Calculated properties

When octasulfur monoxide in P21 is calculated with r2SCAN+D4, the volume is 24.4 Å³ per atom. When S8O (Pca21) is measured, the volume is 23.66 Å³/atom (diffraction). We ran HSE06 with spin-orbit coupling on CuSi2P3 in Cc and found that its calculated band gap is 0.98 eV. When La2SbS5Br in Pnma is calculated with HSE06 under pressure (with r2SCAN's cells and pressures), the least direct HSE06 gap's slope with the logarithm of the volume is -1.76 eV. When rubidium hexafluoroniobate in Fm-3m is calculated with G₀W₀@r2SCAN (with r2SCAN's spin-orbit coupling added), the calculated least direct gap by G0W0 with spin-orbit coupling is 10.70 eV and the calculated excess of the least direct gap over the band gap by G0W0 with spin-orbit coupling is 0.00 eV.